{"formula": "Ba3MgSb2O9", "sg": "P6_3/mmc", "xc": "r²SCAN0", "lattice parameter along the a axis [angstrom]": 5.825, "unit-cell edge length c [angstrom]": 14.351, "experiment": "a = 5.844, c = 14.409 Å (diffraction)"}
{"formula": "Sc5Si3", "sg": "P6_3/mcm", "xc": "HSE06+D3", "lattice parameter along the a axis [angstrom]": 7.758, "unit-cell edge length c [angstrom]": 5.697, "experiment": "a = 7.861, c = 5.812 Å (cell quoted from ICSD entry 23932)"}
{"formula": "dimorphite (tetraarsenic trisulfide)", "xc": "PBE0", "remark": "it relaxed far from the starting structure", "lattice parameter along the a axis [angstrom]": 9.707, "unit-cell parameter b [angstrom]": 8.600, "unit-cell edge length c [angstrom]": 11.313, "experiment": "a = 11.21, b = 9.9, c = 6.58 Å (diffraction, on the paper's own axes)"}
{"formula": "chalcopyrite silver aluminum disulfide", "sg": "I-42d", "xc": "PBE", "lattice parameter along the a axis [angstrom]": 5.746, "unit-cell edge length c [angstrom]": 10.501, "experiment": "a = 5.69 Å (chalcopyrite, X-ray diffraction)"}
{"formula": "ThSi", "sg": "Pnma", "xc": "r2SCAN", "lattice parameter along the a axis [angstrom]": 7.990, "unit-cell parameter b [angstrom]": 4.127, "unit-cell edge length c [angstrom]": 5.917, "experiment": "a = 7.88, b = 4.15, c = 5.89 Å (diffraction, on the paper's own axes)"}
{"formula": "YFe3", "sg": "R-3m", "xc": "PBE", "lattice parameter along the a axis [angstrom]": 5.088, "unit-cell edge length c [angstrom]": 24.265, "experiment": "a = 5.133, c = 24.6 Å (PuNi3 type)"}
{"formula": "CsBiGeS4", "sg": "P2_1/c", "xc": "B3LYP", "lattice parameter along the a axis [angstrom]": 6.910, "unit-cell parameter b [angstrom]": 7.446, "unit-cell edge length c [angstrom]": 19.926, "lattice parameter β [deg]": 112.55}
{"formula": "rock-salt LaSe", "sg": "Fm-3m", "xc": "PBE+D3", "lattice parameter along the a axis [angstrom]": 6.034, "experiment": "a = 6.067 Å (fcc)"}
{"formula": "CuCd(SeO3)2", "sg": "P2_1/c", "xc": "PBE+D3", "lattice parameter along the a axis [angstrom]": 7.577, "unit-cell parameter b [angstrom]": 10.517, "unit-cell edge length c [angstrom]": 7.237, "lattice parameter β [deg]": 93.96}
{"formula": "AgTe", "sg": "Pnma", "xc": "revTPSS", "remark": "it relaxed far from the starting structure", "lattice parameter along the a axis [angstrom]": 20.125, "unit-cell parameter b [angstrom]": 8.798, "unit-cell edge length c [angstrom]": 4.434, "experiment": "a = 20.1, b = 8.882, c = 4.614 Å (diffraction, on the paper's own axes)"}
{"formula": "trigonal Te", "sg": "P3121", "xc": "optB88-vdW", "lattice parameter along the a axis [angstrom]": 4.469, "unit-cell edge length c [angstrom]": 6.005, "experiment": "a = 4.457, c = 5.927 Å (hexagonal)"}
{"formula": "L21 Pd2ZrIn", "xc": "HSE06+D3", "lattice parameter along the a axis [angstrom]": 6.469, "experiment": "a = 6.536 Å (L2_1 Heusler, polycrystal, powder XRD)"}